DFT results

At the PBEsol level, Hf2ZrO6 (space group P-3m1) shows an a of 3.570 angstrom, a length of lattice vector c of 8.746 angstrom, a ρ of 9.361 g cm⁻³ and an average nearest-neighbor distance of 2.184 angstrom.
At the GLLB-SC level, lithium zinc orthophosphate (LiZnPO4) (space group I-4) shows a calculated minimum direct band gap of 8.194 eV.
At the PBEsol level, TlBiS2 (space group R-3m) (-3.6% uniaxial strain along [11-20], other dimensions held) (remark: without LO-TO splitting) shows an ω_max(Γ) of 247 cm⁻¹.
At the HSE06 level, In4P3As (space group P-4m2) shows a calculated energy band gap of 0.93 eV.
At the GFN1-xTB (tight binding) level, Si2CGe (space group Pm) (+2.4% uniaxial strain along [001]) shows a mean atomic volume of 16.9 Å3/atom.
At the PBE level, HfTi3Ge2Si6 (space group P2) shows a minimum first-shell distance around Si of 2.577 angstrom and a longest Si–neighbour distance in the first coordination sphere of 3.343 angstrom.
At the PBEsol level, TaVO5 (space group P2_1/m) shows a direction-averaged hole mass mh (harmonic mean) of 2.519 mₑ.
At the GW (G0W0@PBE) level, Mo2SSe2Te (space group P3m1) shows a calculated energy band gap of 0.85 eV.
As measured, Hf0.5Zr0.5O2 (alloy, mixed orthorhombic/tetragonal) has a static permittivity of 61 (298 K, 10 nm ALD film, oxygen-deficient (0.1 s ozone dose), 1 kHz, zero bias, small-signal capacitance). At the PBEsol level, HfZrO4 (space group P-4m2) shows an ε(0) of 55.3.
At the PBEsol level, CuIn5Se8 (space group P-42m) shows a formation energy per atom of -0.47 eV per atom.
At the r²SCAN level, L10 PdPt (space group P4/mmm) shows a Debye temperature (elastic) of 255.7 K.
According to PET-OMAD-S (machine-learned potential), Sn2Si3CGe4 (space group R3m) (remark: without LO-TO splitting) has an ω_max(Γ) of 558 cm⁻¹.
According to LDA, WNb (space group Pm-3m) (at 8 GPa) has an electronic density of states near the Fermi level (within about 0.2 eV) of 0.497 states/eV per atom and a Fermi velocity averaged over the Fermi surface of 9.467 10⁵ m/s.
Experiment gives unstrained C (diamond, Fd-3m) an electron mass of 0.386 m_e (single crystal, conductivity, time-resolved cyclotron resonance). According to PBE, C (space group Fd-3m) (-3% biaxial strain in the (001) plane, other dimensions held) has an electron effective mass m* of 0.40 mₑ.
According to MACE-MPA-0 (machine-learned potential), HfNbTi2O8 (space group Pmmm) (remark: without LO-TO splitting) has an ω_max(Γ) of 740 cm⁻¹.
According to MACE-MPA-0 (machine-learned potential), MgSc2C2 (space group P-6m2) (-0.5% biaxial strain in the (0001) plane) (remark: without LO-TO splitting) has an ω_max(Γ) of 581 cm⁻¹.
At the r²SCAN level, LuVS4 (space group I4_1/amd) (-2% uniaxial strain along [110]) shows a direction-averaged hole mass mh (harmonic mean) of 1.170 mₑ, a total energy per atom referenced to zero strain of 0.943 meV/atom and a longitudinal stress in uniaxial tension (+) or compression (−) of -0.569 GPa.
At the PBE level, Ti2MnIr (space group P4/mmm) (on the lattice of Ti2MnCo) (remark: doubtful) shows a Fermi velocity averaged over the Fermi surface of 3.957 10⁵ m/s.
According to PBEsol, EuAgNiP2 (space group I-4m2) has a maximum local spin moment of 6.465 Bohr magnetons.
As measured, YCo2Si2 (I4/mmm) has a = 3.888, c = 9.734 Å (powder, X-ray diffraction). At the PBEsol level, YCo2Si2 (space group I4/mmm) shows a ρ of 6.146 g cm⁻³, an average nearest-neighbor distance of 2.394 angstrom, an a of 3.831 angstrom, a length of lattice vector c of 9.679 angstrom and an avg. NN distance at the Si site (5 neighbors) of 2.296 angstrom.
Experiment gives Mg0.5Zn0.5O (alloy) a band gap of 4.5 eV (film, metastable solid solution). At the PBE level, MgZnO2 (space group C2/m) shows a calculated energy band gap of 2.23 eV.
According to PBEsol, Zr3HfO8 (space group Amm2) (+1.5% biaxial strain in the (001) plane) has a longest O–neighbour distance in the first coordination sphere of 2.093 angstrom and an out-of-plane strain normal to (001) of -0.589 %.
At the PET-OMat-S (machine-learned potential) level, Sc2InAlN4 (space group P3m1) shows a Hill-averaged shear modulus GH of 53.97 GPa, a Young's modulus (Voigt–Reuss–Hill average) of 143.5 GPa, a C11 of 227.1 GPa, a C12 of 111.5 GPa, a C13 of 107.6 GPa and a C33 of 170.5 GPa.
At the PBEsol level, Sc5Ga2N7 (space group C2/m) (on the lattice of Sc5Al2N7) shows an average nearest-neighbor distance of 2.160 angstrom and an avg. NN distance at the Ga site (6 neighbors) of 2.165 angstrom.